DFT results

Formula, Space group, Case, observed, Functional, Remark, Result
Ga3AlO6, R3, on the lattice of In3AlO6, -, PBE, -, avg. NN distance r_NN 2.026 angstrom; average distance from the Ga site to its 6 nearest neighbors 2.127 angstrom
MgCdZn4O6, Cm, -0.8% uniaxial strain along [010], -, PBE, -, longest Mg bond length in the first coordination shell 2.010 angstrom; mean strain normal to the load axis 0.271 %
TaTiCo6Al4, "Pmm2, #25", (001) plane strained biaxially by -0.5%, -, PBE, -, volume 12 A^3/atom
NiFe, "P4mm, #99", relaxed from Cmm2, -, PET-OMat-S (machine-learned potential), -, total-energy difference E − E_P4mm 0.00 meV/atom
CuZnO2, "P3m1, #156", -, -, PBE, -, formation energy per atom -0.9 eV atom⁻¹
Zr4CdAlC2, "P-6m2, #187", (0001) plane strained biaxially by +1.5%, -, PBE, -, calculated electronic band gap 0.0 eV
Sc2PbZrO6, "P4/mmm, #123", -, -, SevenNet-0 (machine-learned potential), -, lowest ω_opt(Γ) (< 0 if imaginary) -280.7 cm^-1
Sn2S3Se, P2/m, -, -, PBE+D3(BJ), -, ΔE relative to the P21/m configuration 0.989 meV/atom
NiBr2, -, "2D form, uniaxially strained in-plane by -2%, normal to a shortest lattice vector", -, PBE, -, electron affinity 4.9 eV
CdZnGe2O6, R3, -, -, PBE, -, formation energy per atom -1.5 eV atom⁻¹
Pb2HfSnO6, "I4mm, #107", -, -, HSE06@PBE, -, calculated minimum direct energy gap 3.796 eV
beta-Si3N4, "P63/m, #176", (0001) plane strained biaxially by -1.2%, "unstrained Si3N4 (γ, spinel, Fd-3m): band gap 5.05 eV (direct)", HSE06, -, calculated minimum direct energy gap 5.888 eV
Hf2Zr3Ti3Si8, "Pmm2, #25", external pressure of 12 GPa, -, PBEsol, -, DOS within ~0.4 eV of E_F 0.508 states/eV per atom
marcasite-type RuP2, Pnnm, -, volume 14.42 Å³/atom (diffraction), PBEsol, -, volume 14 A^3/atom
Hf2Zr2N3, R3m, -, -, r2SCAN, doubtful: it includes the strain energy of another functional's geometry, formation energy per atom -1.7 eV atom⁻¹
ordered GeS0.5Se0.5, "P21/c, #14", -, -, rev-vdW-DF2, -, volume 22 A^3/atom
SnSi2O6, "C2/c, #15", (100) plane strained biaxially by +0.5%, -, PBEsol, -, energy relative to the unstrained structure 0.291 meV/atom; mean in-plane stress (negative in compression) 1.091 GPa
NaMg4LaSb4, P2/m, on the lattice of NaMg4LaBi4, -, r2SCAN, -, CBM effective mass 0.37 m_e
ferruccite (NaBF4), "Cmcm, #63", (100) plane strained biaxially by -0.5%, unstrained NaBF4 (Cmcm): volume 12.11 Å³/atom (diffraction), RPBE, -, volume 13 A^3/atom
GdPtBi, "F-43m, #216", -, -, PBEsol, -, calculated electronic band gap 0.0 eV
Mo4Se5Te3, Pm, -, -, PBE+D3(BJ), doubtful, static dielectric constant 17
TaNbCN, "P3m1, #156", (0001) plane strained biaxially by +0.5%, -, PBE, -, volume 11 A^3/atom
rock salt LaAs, "Fm-3m, #225", uniaxial strain ∥ [110]: +0.5%, -, PBE, -, calculated electronic band gap 0.0 eV
Gd2SeP, R-3m, +0.5% biaxial strain in the (0001) plane, -, r2SCAN, doubtful, DOS within ~0.2 eV of E_F 0.361 states/eV per atom